First-principles data

Formula, Symmetry, System, experiment, Theory, Volume per atom [Å^3/atom]
MgNi2P, "Pnma, no. 62", -, -, DFT (PBE), 12.8
2H-WTe2, P63/mmc, +1.5% uniaxial strain along [1-100], -, rVV10, 26.9
RuNi3Si8, "P4/mmm, no. 123", -, -, GFN1-xTB (tight binding), 15.2
Al4Te2SeS, "Pm, no. 6", -, -, PET-OMat-S (machine-learned potential), 29.2
VPt3, "Pm-3m, no. 221", -, volume = 14.49 Å³/atom (diffraction), DFT (PBEsol), 14.5
SrCr4O9, "Pmmn, no. 59", -, -, PBE+U, 11.8
Cd4S2TeSe, "Pm, no. 6", "Pm ordering, 46% unlike pairs", -, Stillinger-Weber (force field), 27.6
Si3Sn, "P-4m2, no. 115", (001)-plane biaxial strain: +1.6%, -, MACE-MPA-0 (machine-learned potential), 24.3
SrInMnO4, "Pnma, no. 62", -, -, PBE+U, 16.1
ScCo6Ge6, "P6/mmm, no. 191", -, -, DFT (LDA), 12.5
Mo4S4SeTe3, P3m1, +1% biaxial strain in the (0001) plane, -, rev-vdW-DF2, 21.1
Ga7AlAs8, "Cm, no. 8", -, -, DFT (PBE), 23.9
NbW2MoSi8, "Cmmm, no. 65", -, -, PET-OMat-S (machine-learned potential), 13.9
WMo5, "C2/m, no. 12", (100)-plane biaxial strain: +3%, -, DFT (PBEsol), 15.9
PdNi3GeSi, "Pmma, no. 51", under 6 GPa pressure, -, DFT (r2SCAN), 11.9
Ge11Si3, "Cm, no. 8", -, -, PET-OMAD-S (machine-learned potential), 22.1
wurtzite aluminum antimonide, "P63mc, no. 186", -, AlSb (F-43m): volume = 28.86 Å³/atom (diffraction), PET-OMat-S (machine-learned potential), 30.2
Cs4SnPCl3, "P-6m2, no. 187", -, -, DFT (PBE), 48.3
Fe6CoPdNi2, "P4mm, no. 99", under uniaxial strain of -1.5% in the [100] direction, -, DFT (PBEsol), 11.4
HfNbN2, P-6m2, +2% uniaxial strain along [11-20], -, SevenNet-0 (machine-learned potential), 11.3
GeSi3O8, P2/m, -, -, rigid-ion Morse (force field), 8.6
Hf3O, "R-3c, no. 167", -, -, DFT (PBE), 17.4
MoPt, "P-6m2, no. 187", (0001)-plane biaxial strain: -2%, -, DFT (PBEsol), 14.6
Hf2CoNi2Si4, Imm2, at 12 GPa, -, DFT (r2SCAN), 13.5